According to PBEsol+SOC, PuSb2 (Cmce) has a magnetization M of 1.52 μ_B/atom.

According to r2SCAN, a (0001) film of Sc4Ir2Si (ca. 15 Å thick, in the ordered crystal's own setting, outermost Sc sites occupied by Ti) has a magnetization M of 0.14 μ_B/atom.

At the PBEsol level, Rb2LiCrBr6(10-10) surface (P-3m1) (6.3-Å-thick slab) shows a magnetization M of 0.30 μ_B/atom.

At the BEEF-vdW level, NiFe (I4_1/amd) shows a magnetization M of 1.67 μ_B/atom. Experiment gives Fe0.5Ni0.5 (alloy, Fm-3m) a saturation moment per atom of 1.69 μB (experimental value quoted from Swartzendruber et al.).

At the TASK level, the (001) surface of PaCl4 (I41/amd) (11.2 Å film) shows a magnetization M of 0.20 μ_B/atom.

According to PBEsol, Sr2NiO3Cl(100) surface (P4/nmm) (3.8-Å-thick slab) has a magnetization M of 0.16 μ_B/atom.

At the PBEsol level, the (110) surface of TaMnCo2 (Fm-3m) (6.2 Å film) shows a magnetization M of 1.05 μ_B/atom.

According to HSEsol, ErSeO3Cl (Pnma) has a magnetization M of 0.50 μ_B/atom.

According to PBEsol, BaMnFeAs2 (I-4m2) (remark: doubtful) has a magnetization M of 0.24 μ_B/atom.

According to HSE06, K2IrBr6 (C2/m) has a magnetization M of 0.11 μ_B/atom.

According to PBEsol, FeCo5Ga4 (P4/mmm) has a magnetization M of 0.54 μ_B/atom.

According to PBEsol, a (11-20) film of V3PO7 (ca. 8 Å thick, in the ordered crystal's own setting, outermost V sites occupied by Ti) has a magnetization M of 0.45 μ_B/atom.

At the EV93 level, infinite-layer CaFeO2 (P4/mmm) shows a magnetization M of 1.00 μ_B/atom.

At the CAM-B3LYP level, Mg2Mn2Te3Se (Fmm2) (remark: not the ground state) shows a magnetization M of 1.25 μ_B/atom.

According to BEEF-vdW, K2VBr6 (Fm-3m) has a magnetization M of 0.11 μ_B/atom.

At the LDA level, Fe4Ni (R-3m) shows a magnetization M of 2.18 μ_B/atom. When Fe0.8Ni0.2 (alloy) is measured, the saturation moment per atom is 2.22 μB.

According to BEEF-vdW, the (110) surface of Pd5Ni (P4/mmm) (3.8 Å film) has a magnetization M of 0.40 μ_B/atom.

At the r2SCAN level, Mo12Co3Ir (Fm-3) shows a magnetization M of 0.43 μ_B/atom.

According to PBEsol+SOC, MnGaSn (I4/mmm) has a magnetization M of 0.73 μ_B/atom.

At the HSE06 level, MnPt6Ni5(001) surface (P2/m) (12.9-Å-thick slab) shows a magnetization M of 1.02 μ_B/atom.

At the HSE06 level, FePt2Ni6 (C2/m) (remark: doubtful: the cells may be in different spin or electronic states, so their differences needn't come from the stated change) shows a magnetization M of 0.97 μ_B/atom.

At the r2SCAN level, ScCoRhSn (Pmmm) shows a magnetization M of 0.23 μ_B/atom.

According to PBEsol, Fe3CoPt4(110) surface (P4/mmm) (9.5-Å-thick slab) has a magnetization M of 1.54 μ_B/atom.

According to BEEF-vdW, TaMnNiRh5 (Pmmm) has a magnetization M of 0.44 μ_B/atom.

At the r2SCAN level, OsRuFe2P4 (Pm) shows a magnetization M of 0.04 μ_B/atom.

According to HSE06, Co2Pt2NiAl5 (Amm2) has a magnetization M of 0.26 μ_B/atom.

At the LDA level, D019 Co3Pt(0001) surface (8.2-Å-thick slab) shows a magnetization M of 1.42 μ_B/atom.

At the PBEsol level, ScCoNiGe2(100) surface (I-4m2) (5.7-Å-thick slab) shows a magnetization M of 0.00 μ_B/atom.

According to vdW-DF, a (110) film of Ru2Co2NiSi10 (about 9 Å thick (on the ordered crystal's own axes), with V for the outermost Co) has a magnetization M of 0.09 μ_B/atom.

At the HSE06 level, Co2NiGa3 (P-3m1) shows a magnetization M of 0.40 μ_B/atom.

According to PBEsol, Pt2Ni5 (C2/m) has a magnetization M of 0.58 μ_B/atom.

According to SOGGA, Mg2RuIrZn2 (Pm) has a magnetization M of 0.08 μ_B/atom.